DFT results

formula & symmetry & system & functional & remark & result & experiment \\
\hline
Ge5Te6 & C2/m & (110) surface, 11.6 Å film & DFT (LDA) & - & calculated direct gap E$_{g}$,dir 0.464 eV & - \\
HfNb$_{2}$Cr$_{2}$N$_{5}$ & R3m, rhombohedral & Co$_\text{Cr}$ (site 1 of 2), 1-in-8 replacement & DFT-PBEsol & doubtful & net spin magnetization integrated over the cell 14.72 Bohr magnetons & - \\
Ta4V5WC5 & P3m1 & - & PET-OMAD-S (machine-learned potential) & - & formation energy from the elements -0.51 eV atom⁻¹ & - \\
Ti$_{5}$Ni$_{7}$ & P$\bar{3}$m1, trigonal & - & r2SCAN+rVV10 & doubtful: it includes the strain energy of another functional's geometry & formation energy from the elements -0.34 eV atom⁻¹ & - \\
cobalt phosphoselenide & P2$_{1}$3, cubic & - & DFT-r2SCAN & - & a-axis lattice constant 5.583 angstrom & - \\
Co$_{2}$FeGe & Pm$\bar{3}$m, cubic & - & PET-OMat-S (machine-learned potential) & - & formation energy from the elements -0.10 eV atom⁻¹ & Co2FeGe (Fm-3m): formation enthalpy -46.39 kJ/mol, or -0.1202 eV/atom (powder, 298 K, high-temperature direct synthesis calorimetry) \\
In$_{7}$PAs$_{4}$Sb$_{2}$ & R3m, rhombohedral & neutral v$_\text{In}$ (site 3 of 7), 42 atoms/cell & DFT-HSE06 & - & calculated electronic gap between occupied and empty levels 0.000 eV & - \\
Sc$_{5}$SbTe$_{4}$ & I4/m, tetragonal & neutral C$_\text{i}$, 30 atoms/cell & DFT-r2SCAN & - & maximum host-atom displacement Δr$_{max}$ 0.569 angstrom & - \\
Ba$_{3}$SrNb$_{2}$O$_{9}$ & P$\bar{3}$m1, trigonal & - & vdW-DF-C09 & doubtful: the result may have an error that comes from the set-up or the analysis & electron band mass 0.74 m0 & - \\
Ba3VO5 & I4/mcm & neutral Ba interstitial, 36-atom cell & r2SCAN+D3(BJ)-ATM & - & net spin magnetization integrated over the cell 6 Bohr magnetons; maximum spin magnetic moment on a single atom 1.331 Bohr magnetons & - \\
Ca$_{2}$SnTe$_{3}$ & P$\bar{3}$m1, trigonal & (11$\bar{2}$0) facet, t$_{film}$ = 8.9 Å & DFT-r2SCAN & - & surface energy γ 0.48 J m⁻² & - \\
Ge$_{2}$Si$_{3}$C$_{3}$ & Pm, monoclinic & N$_\text{C}$ (site 1 of 3), 1-in-12 replacement & DFT-PBEsol & - & D(E) averaged from about 0.4 eV below to about 0.4 eV above E$_{F}$ 0.173 states/eV per atom & - \\
LiLuC$_{2}$O$_{6}$ & R$\bar{3}$, rhombohedral & Cd$_\text{Lu}$, 1-in-4 replacement & LDA+U & - & net spin magnetization integrated over the cell 0.999 Bohr magnetons; maximum spin magnetic moment on a single atom 0.065 Bohr magnetons & - \\
CaMgP & I4/mmm, tetragonal & (100) facet, t$_{film}$ = 4.1 Å & r2SCAN+D4 & - & IP 3.08 eV & - \\
CoO$_{8}$Cl$_{2}$ & R$\bar{3}$, rhombohedral & - & mBEEF & doubtful: it includes the strain energy of another functional's geometry & formation energy from the elements -0.18 eV atom⁻¹ & - \\
Hf2CN4 & P-3m1 & - & DFT-HSE06 & - & volume per atom 12.3 Å³/atom & - \\
K$_{5}$AuCl$_{4}$ & C2/m, monoclinic & (010) facet, t$_{film}$ = 4.4 Å & HISS+SOC & - & calculated direct gap E$_{g}$,dir 4.107 eV & - \\
Rb2NaRhBr6 & P-3m1 & (10-10) surface, 12.7 Å film & DFT-HSE06 & - & IP 6.44 eV & - \\
Fe6Ge2P & P-62m & - & DFT-r2SCAN & - & total magnetic moment per atom 1.41 μ_B/atom & - \\
CsAuNH$_{3}$ & C2/c, monoclinic & Cd$_\text{Au}$, 1-in-8 replacement & DFT-PBEsol & doubtful & net spin magnetization integrated over the cell 0.332 Bohr magnetons; maximum spin magnetic moment on a single atom 0.022 Bohr magnetons & - \\
Hf$_{2}$NbC$_{3}$ & I4/mmm, tetragonal & (001) facet, t$_{film}$ = 13.6 Å & PET-OMAD-S (machine-learned potential) & - & surface energy γ 1.81 J m⁻² & - \\
Bi$_{2}$OS$_{2}$ & Cmme, orthorhombic & As$_\text{S}$ (4-fold site), 1-in-12 replacement & r2SCAN+D3(BJ) & - & substitution energy 1.83 eV & - \\
Ti$_{2}$WNi & Fm$\bar{3}$m, cubic & - & SG4 & - & D(E) averaged from about 0.4 eV below to about 0.4 eV above E$_{F}$ 0.719 states/eV per atom & - \\
Ge$_{5}$Si$_{7}$ & Pm, monoclinic & C$_\text{Ge}$ (site 1 of 5), 1-in-10 replacement & r2SCANh & - & calculated maximum bandgap in the neighbourhood of the Fermi energy 0.816 eV; calculated electronic gap between occupied and empty levels 0.816 eV & - \\
Zn$_{5}$SSe$_{2}$Te$_{2}$ & I$\bar{4}$m2, tetragonal & (100) facet, t$_{film}$ = 6.1 Å & HISS+SOC & - & CBM depth below vacuum 3.28 eV & - \\
CaLa3Se4 & Pm-3m & - & HISS & - & D(E) averaged from about 0.4 eV below to about 0.4 eV above E$_{F}$ 0.408 states/eV per atom & - \\
HfW3Pd4Si4 & Pm & - & DFT-PBEsol & doubtful: the cell and its end members may not have kept one structure & alloy formation enthalpy from the Pnma parent compounds WPdSi and HfPdSi -8.191 meV/atom & - \\
La$_{2}$Ru$_{2}$CGe$_{2}$ & C2/m, monoclinic & S$_\text{C}$, 1-in-4 replacement & DFT-HSE06 & - & D(E) averaged from about 0.4 eV below to about 0.4 eV above E$_{F}$ 0.382 states/eV per atom & - \\
NaSrBi & - & (10-10) film, about 7 Å thick (on the ordered crystal's own axes), with Ca for the outermost Sr & EV93 & - & IP 3.16 eV & - \\
Fe$_{3}$Co$_{2}$Pt$_{4}$Ni & Pmm2, orthorhombic & (110) facet, t$_{film}$ = 4.3 Å & HSE12s & - & calculated E$_{gap}$ 0.00 eV & - \\
Au$_{3}$CuIn & P2$_{1}$/c, monoclinic & (001) facet, t$_{film}$ = 16.6 Å & DFT-r2SCAN & - & mean NN distance 2.673 angstrom; film thickness (nucleus to nucleus) 15.62 angstrom; shortest interatomic distance d$_{min}$ 2.569 angstrom & - \\
Y$_{2}$FeIrGa$_{4}$ & Amm2, orthorhombic & (110) facet, t$_{film}$ = 8.9 Å & DFT-HSE06 & not the ground state & total magnetic moment per atom 0.35 μ_B/atom & - \\